First-principles data

formula; space group; system; functional; remark; result; measured
monoclinic ordered NbAs0.25P0.75; C2, #5; +1.5% biaxial strain in the (010) plane; DFT (PBEsol); doubtful; electronic density of states near the Fermi level (within about 0.2 eV) 0.123 states/eV per atom; -
NaTi2O3; P-3m1; -1.2% uniaxial strain along [11-20]; DFT (PBE); -; "electronic density of states near the Fermi level (within about 0.2 eV) 0.341 states/eV per atom; strain-induced change in total energy 1.071 meV atom⁻¹; uniaxial stress (tension positive) -2.653 GPa"; -
SnSSe; -; two-dimensional structure, on the lattice of MoSSe; DFT (LDA); -; electronic density of states near the Fermi level (within about 0.2 eV) 0.619 states/eV per atom; -
Sn6Ge3Si; R3m; -0.8% biaxial strain in the (0001) plane; PBE+SOC; -; electronic density of states near the Fermi level (within about 0.2 eV) 0.129 states/eV per atom; -
bcc In; -; -; AM05; -; "electronic density of states near the Fermi level (within about 0.2 eV) 0.462 states/eV per atom; average electron speed at the Fermi level 15.17 10⁵ m/s; elastic stiffness coefficient c11 40.18 GPa; elastic stiffness coefficient c12 40.89 GPa; elastic stiffness coefficient c44 10.90 GPa"; -
tetragonal Pb2ZrNbO6; P4/mmm, #123; -; PBE+SOC; -; electronic density of states near the Fermi level (within about 0.2 eV) 0.392 states/eV per atom; -
rhombohedral NiCu3; R-3m, #166; -; DFT (LDA); -; "electronic density of states near the Fermi level (within about 0.2 eV) 0.484 states/eV per atom; average electron speed at the Fermi level 5.699 10⁵ m/s"; -
hexagonal CuIn2SnO6; P-6m2, #187; -; DFT (r2SCAN); -; "electronic density of states near the Fermi level (within about 0.2 eV) 0.113 states/eV per atom; maximum local spin moment 0.752 μ_B"; -
PtCoO2 delafossite; -; -; optB88-vdW; doubtful; electronic density of states near the Fermi level (within about 0.2 eV) 0.184 states/eV per atom; -
cubic Te; Pm-3m, #221; -; DFT (PBEsol); -; "electronic density of states near the Fermi level (within about 0.2 eV) 0.563 states/eV per atom; average electron speed at the Fermi level 15.68 10⁵ m/s"; -
Au2In; P63/mmc; -; DFT (LDA); -; electronic density of states near the Fermi level (within about 0.2 eV) 0.304 states/eV per atom; -
tetragonal Zr2HfCN2; I4/mmm, #139; -; DFT (PBEsol); -; electronic density of states near the Fermi level (within about 0.2 eV) 0.263 states/eV per atom; -
orthorhombic PtPd3Si4; Amm2, #38; -; DFT (PBEsol); -; electronic density of states near the Fermi level (within about 0.2 eV) 0.209 states/eV per atom; -
ReMoS6; P4/mmm; at 4 GPa; DFT (LDA); doubtful; electronic density of states near the Fermi level (within about 0.2 eV) 0.789 states/eV per atom; -
cubic Ni3Pd; Fm-3m, #225; -; DFT (PBE); -; "electronic density of states near the Fermi level (within about 0.2 eV) 1.564 states/eV per atom; average electron speed at the Fermi level 2.422 10⁵ m/s; spin polarization around the Fermi energy -68.09 %; maximum local spin moment 0.697 μ_B"; -
cubic NiFe; Pm-3m, #221; -; DFT (PBE); -; "electronic density of states near the Fermi level (within about 0.2 eV) 1.570 states/eV per atom; spin polarization around the Fermi energy -80.84 %; maximum local spin moment 2.804 μ_B; total energy with respect to the C2/m structure 88.62 meV atom⁻¹"; NiFe (alloy, Fm-3m): ordered moment = 2.6 μB (for Fe, neutron diffuse scattering)
rhombohedral HfTi2V2N5; R3m, #160; -1.6% biaxial strain in the (0001) plane; DFT (PBE); -; "electronic density of states near the Fermi level (within about 0.2 eV) 0.540 states/eV per atom; strain-induced change in total energy 7.619 meV atom⁻¹; average in-plane stress (tensile positive) -8.253 GPa"; -
PdBr2; -; two-dimensional structure, on the lattice of NiBr2; DFT (r2SCAN); -; electronic density of states near the Fermi level (within about 0.2 eV) 1.960 states/eV per atom; -
rhombohedral Pt2Te3; R-3m, #166; +3.6% uniaxial strain along [0001]; PBE+D3(BJ); -; "electronic density of states near the Fermi level (within about 0.2 eV) 0.283 states/eV per atom; strain-induced change in total energy 5.395 meV atom⁻¹; uniaxial stress (tension positive) 1.948 GPa"; -
cubic MnTe; Fm-3m, #225; at 3 GPa; DFT (r2SCAN); -; "electronic density of states near the Fermi level (within about 0.2 eV) 0.346 states/eV per atom; average electron speed at the Fermi level 6.011 10⁵ m/s; spin polarization around the Fermi energy 20.56 %; maximum local spin moment 4.434 μ_B"; MnTe (NiAs type, P63/mmc) at ambient pressure: ordered moment = 5 μB (for Mn)
B2 ScPt; -; -; DFT (r2SCAN); -; "electronic density of states near the Fermi level (within about 0.2 eV) 0.550 states/eV per atom; average electron speed at the Fermi level 7.710 10⁵ m/s; GH 44.76 GPa; aggregate Young's modulus Y (VRH) 122.3 GPa; elastic stiffness coefficient c11 195.7 GPa; elastic stiffness coefficient c12 130.4 GPa"; -
rhombohedral GaB4N3As2; R3m, #160; on the lattice of GaB4N3P2; DFT (PBE); -; electronic density of states near the Fermi level (within about 0.2 eV) 0.061 states/eV per atom; -
NiCoSeTe; -; two-dimensional structure; revPBE; -; "electronic density of states near the Fermi level (within about 0.2 eV) 0.939 states/eV per atom; spin polarization around the Fermi energy 32.81 %; maximum local spin moment 1.218 μ_B"; -
orthorhombic CoFe; Cmmm, #65; -; DFT (PBEsol); -; "electronic density of states near the Fermi level (within about 0.2 eV) 0.907 states/eV per atom; average electron speed at the Fermi level 3.456 10⁵ m/s; spin polarization around the Fermi energy -64.21 %; GH 97.08 GPa; aggregate Young's modulus Y (VRH) 253.8 GPa; maximum local spin moment 2.520 μ_B"; CoFe (Pm-3m): ordered moment = 2.8 μB (for Fe, ordered alloy, approximate, neutron diffraction and magnetization)
rhombohedral Sn2CGe; R3m, #160; -1% uniaxial strain along [1-100]; DFT (LDA); -; "electronic density of states near the Fermi level (within about 0.2 eV) 0.172 states/eV per atom; average electron speed at the Fermi level 4.397 10⁵ m/s; strain-induced change in total energy 0.578 meV atom⁻¹; uniaxial stress (tension positive) -0.883 GPa"; -
tetragonal ordered YAl2.5In0.5; I4/mmm, #139; -; DFT (PBEsol); -; electronic density of states near the Fermi level (within about 0.2 eV) 0.370 states/eV per atom; -
CaIn2Si2; P4mm; +1.5% uniaxial strain along [001]; DFT (r2SCAN); doubtful; electronic density of states near the Fermi level (within about 0.2 eV) 0.138 states/eV per atom; -
cubic Ni2PdSn; Fm-3m, #225; on the lattice of Ni2CuSn; PW91; -; "electronic density of states near the Fermi level (within about 0.2 eV) 0.533 states/eV per atom; average electron speed at the Fermi level 6.209 10⁵ m/s; maximum local spin moment 0.000 μ_B"; -
orthorhombic Ag3Sb; Pmm2, #25; +1.6% uniaxial strain along [100]; DFT (r2SCAN); -; "electronic density of states near the Fermi level (within about 0.2 eV) 0.275 states/eV per atom; average electron speed at the Fermi level 9.166 10⁵ m/s; strain-induced change in total energy 0.782 meV atom⁻¹; uniaxial stress (tension positive) 0.675 GPa"; -
rhombohedral NiPt; R-3m, #166; -; DFT (PBE); -; "electronic density of states near the Fermi level (within about 0.2 eV) 1.451 states/eV per atom; average electron speed at the Fermi level 3.290 10⁵ m/s; spin polarization around the Fermi energy -67.59 %; maximum local spin moment 0.810 μ_B"; Ni0.5Pt0.5 (alloy, Fm-3m): ordered moment = 0.28 μB (for Ni, magnetic diffuse neutron scattering)
B1 YSb; -; -; DFT (r2SCAN); -; electronic density of states near the Fermi level (within about 0.2 eV) 0.109 states/eV per atom; -
hexagonal TiNbTe4; P-6m2, #187; at 4 GPa; rev-vdW-DF2; -; electronic density of states near the Fermi level (within about 0.2 eV) 0.823 states/eV per atom; -